Crystal	Space group	Case	Functional	Remark	Result	experimental value
tetragonal ordered Al0.5Ga0.5P	P-4m2, #115	P-4m2-ordered, unlike-pair fraction 22%	GFN1-xTB (tight binding)	-	atomic volume 22 A^3/atom	-
trigonal thallium titanium tin fluoride (Tl4TiSnF12)	P-3m1, #164	-	HSEsol	-	computed band gap E_g 4.8 eV	-
tetragonal BaZnAsF	P4/nmm, #129	-	PBE	doubtful: the gap is so narrow that the bands may be inverted	orientationally averaged effective hole mass (harmonic average) 0.393 m_0	-
monoclinic ordered Cd0.5Zn0.5Se0.5Te0.5	Pm, #6	(001)-plane biaxial strain: -1%	PET-MAD-S 1.6+D3(BJ) (machine-learned potential)	-	atomic volume 28 A^3/atom	-
SrRuO3	I4/mcm	+2.4% uniaxial strain along [100]	PBEsol	-	computed band gap E_g 0.0 eV	unstrained SrRuO3 (Pnma): band gap = 0 eV (a metal, no gap)
1T-titanium(IV) selenide	-	(0001)-plane biaxial strain: +1%	r²SCAN	-	N(E) within ~0.2 eV of E_F 0.217 states/eV per atom; avg. Fermi velocity v_F 2.913 10⁵ m/s	-
Ge3Si	C2/m	+1.6% biaxial strain in the (100) plane	Tersoff (force field)	-	elastic strain energy 6.517 meV per atom; mean in-plane stress (negative in compression) 2.903 GPa	-
monoclinic intermetallic FeRuCo2Ni2	Pm, #6	+2% strain along the [010] axis, no transverse cell relaxation	PBE	-	mean nearest-neighbor separation 2.511 Å; minimum first-shell distance around Fe 2.546 Å; maximum first-shell Fe–neighbour separation r_max 2.589 Å	-
rhombohedral rhodium telluride (Rh3Te8)	R-3, #148	-	PBEsol	-	atomic volume 24 A^3/atom	-
Cd2Ta2O7	Fd-3m	-	PBE	-	formation energy from the elements -2.2 eV per atom	-
rhombohedral scandium gallium bismuth oxide (ScGaBi2O6)	R3, #146	under uniaxial strain of -0.8% in the [11-20] direction	LDA	-	computed band gap E_g 2.8 eV	-
AuGaF4	Cmmm	-	HSE06@PBE	-	computed smallest valence-to-conduction band gap at the same k-point 1.856 eV	-
hexagonal intermetallic CoCu	P-6m2, #187	(10-10)-plane biaxial strain: +2.25%	LDA (VWN)	-	total magnetic moment per atom 0.8 μ_B/atom	-
CoCuGe2	Pmn21	-1% biaxial strain in the (100) plane	PBEsol	-	atomic volume 13 A^3/atom	-
tetragonal ordered Ba0.5Ca0.5TiO3	I-42m, #121	-	PBEsol	-	formation energy from the elements -3.2 eV per atom	-
tetragonal ordered Ga0.4Al0.6As	I-4m2, #119	(001)-plane biaxial strain: +1.6%	GFN1-xTB (tight binding)	-	elastic strain energy 2.687 meV per atom; mean in-plane stress (negative in compression) 1.158 GPa	-
cubic cesium lead tin bromide (Cs2PbSnBr6)	Fm-3m, #225	under uniaxial strain of -0.8% in the [001] direction	LDA	-	orientationally averaged effective hole mass (harmonic average) 0.050 m_0; elastic strain energy 0.504 meV per atom; longitudinal stress in uniaxial tension (+) or compression (−) -0.544 GPa	-
HfNiGe2	Pmn21	-	SevenNet-0 (machine-learned potential)	-	lowest ω_opt(Γ) (< 0 if imaginary) 11.76 cm-1	-
orthorhombic GeZrO4	Cmmm, #65	-	PBEsol	doubtful: it includes the strain energy of another functional's geometry	energy difference ΔE with respect to the P-4m2 phase -143.1 meV per atom	-
ScIn2AlO6	Cm	-	MACE-MPA-0 (machine-learned potential)	doubtful: it relaxed to a cell whose proportions differ from the given one's by over 8%	lowest ω_opt(Γ) (< 0 if imaginary) 92.96 cm-1	-
orthorhombic ordered Ge0.375Si0.625	Cmm2, #35	under uniaxial strain of -1.6% in the [010] direction	Tersoff (force field)	-	lowest ω_opt(Γ) (< 0 if imaginary) 170.1 cm-1	-
tetragonal MgCuPI	P4/mmm, #123	same cell size and shape as MgCuPBr	PBE	-	mean nearest-neighbor separation 2.594 Å; average nearest-neighbor distance at the 6-coordinate I site 2.664 Å	-
NaBiZr2O6	R3	+1% biaxial strain in the (10-10) plane	PBEsol	-	atomic volume 14 A^3/atom	-
wurtzite cadmium(II) telluride	-	input structure: wurtzite (B4)	PBE	-	compression modulus 36 GPa	CdTe (zincblende, F-43m): bulk modulus = 44.5 GPa
tetragonal lead zirconium tin oxide (Pb2ZrSnO6)	P4mm, #99	under uniaxial strain of -1.2% in the [001] direction	PBEsol	-	orientationally averaged effective hole mass (harmonic average) 0.662 m_0; elastic strain energy 1.279 meV per atom; longitudinal stress in uniaxial tension (+) or compression (−) -2.279 GPa	-
hexagonal Mg2Ni	-	(11-20)-plane biaxial strain: +1.2%	LDA	-	N(E) within ~0.4 eV of E_F 0.518 states/eV per atom	-
orthorhombic ordered In0.5Ga0.5P0.75Sb0.25	Cmm2, #35	ordered Imm2 structure	PBE0	doubtful: it includes the strain energy of another functional's geometry	energy relative to the Amm2 ordering -3.640 meV per atom	-
cubic thallium monoiodide (TlI)	Fm-3m, #225	(001)-plane biaxial strain: +0.5%	HSE06@PBE	-	computed smallest valence-to-conduction band gap at the same k-point 2.751 eV	unstrained TlI (Cmcm): band gap = 2.8 eV
orthorhombic Al3B5C	Amm2, #38	-	r2SCAN+D3(BJ)	-	N(E) within ~0.2 eV of E_F 0.161 states/eV per atom	-
α-dilithium oxide	-	(110)-plane biaxial strain: +2.4%	PBEsol	-	ρ 1.983 g/cm^3; mean nearest-neighbor separation 1.988 Å; minimum first-shell distance around O 1.988 Å; maximum first-shell O–neighbour separation r_max 2.033 Å; ε_⊥ (normal to the (110) plane) -1.020 %	unstrained Li2O (Fm-3m): density = 2013 kg/m³, or 2.013 g/cm³ (298 K)
CaF2	P42/mnm	-	GW (G₀W₀@PBEsol)	-	computed smallest valence-to-conduction band gap at the same k-point 10.32 eV	CaF2 (Fm-3m): smallest direct gap = 12.1 eV (far-UV reflectance)
rhombohedral NaAgClBr	R3m, #160	(0001)-plane biaxial strain: +1%	PBE	-	elastic strain energy 0.489 meV per atom; mean in-plane stress (negative in compression) 0.384 GPa	-